| Crystal | Symmetry | System | Theory | ΔG_pbx (pH 7, 1.23 V) [eV/atom] | Dissolved plus gaseous atom fraction on an O- and H-free basis (pH = 7, E = 1.23 V) [%] | Volume of O-bearing solid corrosion products normalized to the volume of material consumed (pH 7, 1.23 V) |
|---|---|---|---|---|---|---|
| Ca4Ta2O9 | P21/c | pH: 7 | a Pourbaix diagram (r2SCAN, with tabulated energies of ions and oxides) | 0.22 | 58 | 0.5 |